- Fe₂Pd₃Au intermetallic (P4/mmm, No. 123): r²SCAN+rVV10 ΔEf -0.13 eV per atom
- potassium lithium antimonide (KLi₂Sb) (Fm-3m, No. 225): DFT-r2SCAN calculated smallest valence-to-conduction band gap at the same k-point 2.157 eV
- barium silver bismuth telluride (BaAgBiTe₃) (P2₁/m, No. 11), fixed BaAgBiSe₃ cell: DFT (LDA) calculated band gap 0.87 eV
- thallium indium molybdenum oxide (TlInMo₂O₈) (P-3m1, No. 164): HSE06+BSE exciton binding energy (lowest direct state) 2.176 eV, first bright exciton energy EX 4.122 eV, n(589 nm) with excitonic effects 1.933
- calcium copper ruthenium silicide (CaCuRuSi₂) (I-4m2, No. 119): DFT-PBEsol (remark: doubtful; without LO-TO splitting) highest-frequency Γ mode without LO–TO splitting 394 cm-1
- magnesium cadmium zinc oxide (Mg₂CdZnO₄) (P-4m2, No. 115): DFT-r2SCAN (remark: without LO-TO splitting) highest-frequency Γ mode without LO–TO splitting 629 cm-1
- LuMgNO (P4/mmm, No. 123): PET-OMAD-S (machine-learned potential) average volume per atom 11.6 Å3/atom
- TaPd intermetallic (P4/mmm, No. 123): DFT (LDA) average volume per atom 15.4 Å3/atom
- ReB2-type OsB₂: r²SCAN+SOC average volume per atom 9.0 Å3/atom [experiment: OsB2 (Pmmn): volume = 9.18 Å³/atom (diffraction)]
- GaAl3P3Sb (Pmm2): SG4 calculated smallest valence-to-conduction band gap at the same k-point 0.672 eV
- Ta₃MoW₄ intermetallic (P4/mmm, No. 123): DFT-PBEsol lowest optical phonon frequency at Γ (imaginary shown as negative) 60.32 cm-1, phonon contribution to the basal-plane electrical resistivity at room temperature 3.935 uOhm cm, phonon contribution to the c-axis resistivity at room temperature 4.984 uOhm cm, λe-ph 0.203, electronic mean free path at room temperature 21.65 nm
- AlPO₄ (P2₁, No. 4), ε_biax = +1.2% in the (001) plane: SOGGA average volume per atom 16.1 Å3/atom [experiment: unstrained AlPO4 (P3121): volume = 12.89 Å³/atom (diffraction)]